| Formula | Symmetry | System | Method | Remark | Ionization energy [eV] | experimental value |
|---|---|---|---|---|---|---|
| tin dioxide(100) slab | I4/m | slab thickness = 5.4 Å | PBE+D3 | - | 7.24 | SnO2 (rutile, P42/mnm): ionisation energy 8.5 eV |
| Ba2ZrS4 | I4/mmm | (100) surface, 12.3 Å film | HSE06@PBE | - | 5.09 | - |
| rock-salt CaO | Fm-3m | (001) surface, 11.9 Å film | PBE+D3(BJ) | - | 3.63 | - |
| HgMg4Te5 | I-4 | (100) surface, 10.2 Å film | r²SCAN | - | 5.80 | - |
| CsRbH2 | R-3m | (11-20) surface, 6.6 Å film | WC | - | 2.93 | - |
| beta-NaFeO2-type magnesium silicon nitride(100) slab | - | slab thickness = 13.3 Å | r²SCAN | - | 4.97 | - |
| wurtzite boron phosphide(10-10) slab | - | slab thickness = 8.3 Å | TPSS | - | 5.09 | - |
| Pb₅S₄Se(11-20) slab | R-3m | slab thickness = 4.2 Å | GGA-PBEsol | - | 4.83 | - |
| 4H-gallium selenide | - | sheet, thickness of 3 layers | PBE+D3(BJ) | - | 5.32 | GaSe (P-6m2): ionisation energy 5.4 eV (ultraviolet photoemission in ultrahigh vacuum) |
| copper(I) sulfide | - | (001) film, thickness ≈ 8 Å, Ag substituted for the outermost Cu | r²SCAN | - | 3.88 | - |
| cadmium tin arsenide(11-20) slab | R-3m | slab thickness = 4.0 Å | RPBE | - | 4.95 | - |
| Ga2Al2P3As | Cm | (010) surface, 3.9 Å film | GGA-PBEsol | - | 5.67 | - |
| α-Bi2O3 | P21/c | (010) surface, 4.0 Å film | PBE+D4 | - | 5.26 | - |
| Sn2SSe3 | Pm | sheet, 2 layers | HSE06@PBE | doubtful | 6.54 | - |
| wurtzite gallium antimonide(11-20) slab | P6₃mc | slab thickness = 8.6 Å | r²SCAN | - | 5.01 | GaSb (F-43m): ionisation energy 4.91 eV |
| Ta2O5 | Pmmn | (010) surface, 6.6 Å film | GGA-PBE | - | 5.61 | - |